Computed values

[HSE06@PBE] MgGeP2 [I-42d], (110) surface, 4.1 Å film: theoretical smallest direct gap = 2.135 eV [measured: bulk MgGeP2 (sphalerite, F-43m): band gap 2.0 eV]
[PBE+D3(BJ)] Sb4SSe2Te3 [Cm], sheet, 2 layers: theoretical smallest direct gap = 0.285 eV
[HSE06@PBE] GaSe [P-6m2], sheet, 4 layers: theoretical smallest direct gap = 1.791 eV [measured: bulk GaSe (ε, P-6m2): smallest direct gap 2.03 eV (single crystal, optical absorption)]
[PBEsol+D3] cubic AlN(110) [F-43m], 7.8 Å film: theoretical smallest direct gap = 2.515 eV [measured: AlN (F-43m): smallest direct gap 5.93 eV (film, spectroscopic ellipsometry)]
[HSE06@PBE] InGaN2 [Pmn21]: theoretical smallest direct gap = 1.297 eV [measured: In0.5Ga0.5N (alloy, wurtzite, P63mc): band gap 1.75 eV (film, 295 K, optical absorption)]
[hybrid DFT (HSE06)] BiSbS2I2 [Pmc21]: theoretical smallest direct gap = 2.311 eV
[HSEsol] rucklidgeite (PbBi2Te4) [R-3m], sheet, 2 layers: theoretical smallest direct gap = 1.012 eV
[DFT (r2SCAN)] AlBN2 [P3m1]: theoretical smallest direct gap = 5.532 eV
[hybrid DFT (HSE06)] Ge2Sc2Se5 [P-3m1]: theoretical smallest direct gap = 1.202 eV
[PBE+D3(BJ)] c-BAs(110), 11.8 Å film: theoretical smallest direct gap = 1.266 eV [measured: bulk BAs (zinc blende, F-43m): smallest direct gap 4.12 eV (300 K, spectroscopic ellipsometry)]
[GLLB-SC] WMoS2Se2 [Cm]: theoretical smallest direct gap = 1.641 eV [measured: WMoS2Se2 (alloy, P63/mmc): optical gap 1.74 eV (nanostructure, UV-Vis absorbance)]
[DFT-PBEsol] α-quartz SiO2(0001), 5.5 Å film: theoretical smallest direct gap = 3.779 eV [measured: bulk SiO2 (P42/mnm): optical gap 8.75 eV (single crystal, 290 K, optical absorption threshold)]